Calculated properties

compound; symmetry; case; measured; method; remark; result
Co3 In3 O14 V2; Cm; -; -; r²SCAN; -; largest on-site spin moment 2.910 μ_B
Mo6Pt7; R-3m; -; -; r²SCAN; -; heat of formation 0.0 eV atom⁻¹
Cr1 Mn5 Mo4 Ni2; C2/m; -; -; SevenNet-l3i5 (machine-learned potential); -; "polycrystalline shear modulus in the Voigt-Reuss-Hill approximation 71.49 GPa; Young's modulus E in the Hill approximation 191.4 GPa; Poisson's ratio (Hill) 0.339; v_L (polycrystal) 5.630 km/s; isotropic aggregate V_S 2.780 km/s; Debye temperature from elastic constants 401.6 K"
Al1 Co1 Ir1 Mn1; P4/nmm; uniaxially strained by +1.6% along [001]; -; PET-OMat-S (machine-learned potential); -; volume per atom 13 A^3/atom
defect chalcopyrite mercury gallium selenide; -; uniaxially strained by +1% along [001]; -; r²SCAN; -; average transverse strain -0.398 %
layered perovskite strontium orthotitanate; -; shear strain of +3% between the [110] and [001] directions; -; optB88-vdW; -; calculated E_g (direct) 2.175 eV
Pb1 S1 Te1 Zn1; I-4m2; -; -; r²SCAN; -; volume per atom 26 A^3/atom
Au1 Ga1 Sc1; P-62m; -; -; TM; -; near-Fermi-level density of states (DOS, window half-width ≈ 0.2 eV) 0.265 states/eV per atom
Cu7 Nb1; Fm-3m; fixed CrCu7 cell; -; GGA-PBEsol; -; near-Fermi-level density of states (DOS, window half-width ≈ 0.2 eV) 0.968 states/eV per atom
MgScIn6; P4/mmm; -; -; PET-OMat-S (machine-learned potential); -; volume per atom 24 A^3/atom
Be1 Hg1 Mg1 S3; P3m1; -; -; GGA-PBEsol; without LO-TO splitting; highest-frequency Γ mode without LO–TO splitting 599 cm-1
Pb1 S5 Sr4; I4/mmm; -; -; LDA; -; heat of formation -2.1 eV atom⁻¹
MgGe6; Cmcm; on the lattice of NaGe6; -; r²SCAN; -; "average distance from each atom to its closest neighbor 2.592 Å; Mg-site bond length averaged over the 14 nearest neighbours 3.442 Å"
Ag1 Co2 Ge4; R-3m; -; -; LAK; -; calculated E_gap 0.0 eV
Ag1 C2 N2 Rb1; R-3m; -; -; r²SCAN; -; "crystallographic density D_x 2.526 g/cm3; average distance from each atom to its closest neighbor 1.615 Å; lattice parameter along the a axis 4.426 Å; lattice parameter c 28.52 Å; Rb-site bond length averaged over the 6 nearest neighbours 2.993 Å"
As2 Co2 Lu1; I4/mmm; -; -; r²SCAN; -; magnetization M 0.3 Bohr magnetons per atom
O8 Sc1 Se2 Tl1; P-3m1; fixed ScTlS2O8 cell; -; DD-RSH-CAM; -; calculated E_gap 7.5 eV
Al3 Ba2 Fe1 O8; P3; -; -; HSE; -; calculated E_gap 4.8 eV
ordered PbS0.25Se0.5Te0.25; R3m; R3m chemical order, 30% hetero-pairs; -; GGA-PBEsol; -; volume per atom 29 A^3/atom
Se1 Te1 W1; P3m1; fixed PtSeTe cell; -; HSE; doubtful: the k-mesh, or the interpolation on it, may be too coarse; near-Fermi-level density of states (DOS, window half-width ≈ 0.2 eV) 0.317 states/eV per atom
rhombohedral Bi; R-3m; -; volume 35.07 Å³/atom (78 K, diffraction); LDA; -; volume per atom 33 A^3/atom
Cu5 Pd1 Sn2; Pmm2; -; -; TPSS; doubtful: it includes the strain energy of another functional's geometry; heat of formation -0.1 eV atom⁻¹
ZrCr3Al2C2; P3m1; -; -; PET-OMat-S (machine-learned potential); -; lowest ω_opt(Γ) (< 0 if imaginary) 88.09 cm-1
Ge1 Sb1 Sc1 Se4; R3m; (0001) biaxial strain, ε_∥ = +1.6%, ε_⊥ = 0; -; r2SCAN+rVV10; -; calculated E_gap 0.3 eV